Simulation summary

Bi4Te3Se3, sheet, +1.5% biaxial strain in its plane; RPBE; me* 0.10 m₀
In2Al8P5Sb5 (Cm), +1.5% uniaxial strain along [010]; r²SCAN; me* 0.41 m₀
tetragonal SrTiO3 (I4/mcm, tetragonal), -3% biaxial strain in the (001) plane, other dimensions held; PBE (remark: doubtful); me* 0.67 m₀; vs observed: unstrained SrTiO3 (I4/mcm): electron mass 1.5 m_e (single crystal, quantum oscillations)
YOCl (Cmme, orthorhombic), on the lattice of NdOCl; PBE (remark: doubtful); me* 1.03 m₀
Li3SbO4 (Pmn2_1, orthorhombic); TPSS; me* 0.53 m₀
Na3InF6 (Fm-3m, cubic); r²SCAN; me* 0.58 m₀
Sr2ScNbO6 (P4/mmm, tetragonal); r²SCAN (remark: doubtful); me* 0.46 m₀
GaAl2As3 (P3m1, trigonal); LDA; me* 0.08 m₀
Ti2N2O (Cmc2_1, orthorhombic), -0.75% biaxial strain in the (010) plane; GLLB-SC; me* 1.00 m₀
La2PbZrO6 (R-3, rhombohedral); PBE; me* 2.25 m₀
ordered SnS0.5Se1.5 (P-3m1, trigonal), at 1 GPa; r2SCAN+D3(BJ); me* 0.32 m₀
ordered Ge0.5Si0.5O2 (C2, monoclinic), -1% uniaxial strain along [001]; PBEsol; me* 0.63 m₀
B3N2P (Cm, monoclinic), -2.4% uniaxial strain along [010]; GFN1-xTB (tight binding) (remark: doubtful); me* 2.58 m₀
ordered Ga0.5Al0.5BN2 (P3m1, trigonal); PBEsol; me* 0.71 m₀
Sc2InAlN4 (Pmmm); LDA; me* 0.26 m₀
ordered Ga0.5Al0.5As (P3m1, trigonal), on the lattice of GaAlP2; GLLB-SC; me* 0.33 m₀